At the r²SCAN+rVV10 level, Au2Se in R-3m shows a volume of 25.4 Å³ per atom.

According to r²SCAN+rVV10, PdP4S5 in Pbca (remark: without LO-TO splitting) has a top optical phonon of 496 cm⁻¹.

According to r²SCAN, SrSiN2 in R-3m has an energy of formation of -0.60 eV per atom.

At the r²SCAN level, BaB8O6 in C2/m (temperature: 300) shows a share of the heat-carrying phonons' scattering that is by four-phonon collisions at 300 K by the Boltzmann equation in r2SCAN of 20 % and a free path beyond which half of the heat is carried at 300 K by the Boltzmann equation in r2SCAN of 7.7 nm.

At the r²SCAN+rVV10 level, CsInSiF6 in F-43m shows a density of 4.10 g/cm³, an energy above competing phases of 22 meV/atom and a cohesive energy of 4.61 eV/atom.

As measured, ZrH2 (I4/mmm) has a density of 5.61 g/cm³ (298 K) and a cohesive energy of 4.19 eV per atom. At the r²SCAN level, zirconium dihydride (ZrH2) in R-3m shows a density of 5.60 g/cm³, an energy above competing phases of 7 meV/atom, a cohesive energy of 4.08 eV/atom and a states at Fermi level of 0.27 per eV per atom.

At the r²SCAN level, NaErMg2 in Fm-3m shows a volume of 27.0 Å³ per atom.

According to r²SCAN+rVV10, NaZr2Se3Br3 in P31m has a computed band gap of 2.50 eV.

Experimentally, K2CO3 (P21/c) has a static permittivity of 5.6 (288 K, at 100 MHz). According to HSE06, beta-potassium carbonate in C2/c has a static permittivity of 7.7.

According to an optimally tuned hybrid (PBE-based), CaTiN2 in Pmmn has a computed excess of the least direct gap over the band gap, by the optimally tuned hybrid of 0.00 eV, a tuned share of exact exchange at short range of 17.0 % and a spread of the Wannier function that it's tuned on of 1.75 Å².

At the r²SCAN level, ZrFe2Si2 in I4/mmm (ISPIN = 1) shows an energy of formation of -0.48 eV per atom.

When VPt3 (I4/mmm) is measured, the saturation moment per atom is 0.025 μB (4.2 K, high-field magnetization to 150 kOe). When VPt3 (phase not stated) is measured, the ordered moment is 1 μB (for V, 1.7 K, atomically ordered). According to r²SCAN, D022 VPt3 has a largest atomic moment of 1.36 μB, a magnetisation of 0.00 T, a size of the spin polarisation at Fermi level of 0.0 % and a lead of parallel spins over the best other order of -21 meV per magnetic atom.

According to r²SCAN+rVV10, NaAlS2 in Cc has an energy of formation of -1.42 eV per atom.

According to a learned potential, at 300 K with vibrations, on a structure that the potential relaxed and DFT didn't, CaAg4Zn8 in I4/mmm has a volume at 300 K with vibrations by a learned potential of 16.68 Å³ per atom.

At the HSE06 level, Lu2MgSe4 in P2/m shows a computed least direct gap of 1.98 eV.

According to r²SCAN+rVV10, Zr2Rh in I4/mcm has a share of sunlight that a flat surface absorbs of 38 %, a plasmonic quality −ε1/ε2 at 633 nm of 0.02, a reflectance at 633 nm of 58 %, a transmittance of daylight through a film 10 nm thick of 19 %, a contrast of the reflectance between polarisations at 633 nm of 1 points and a mean ε2 of the transitions between bands from 800 to 2500 nm of 45.2.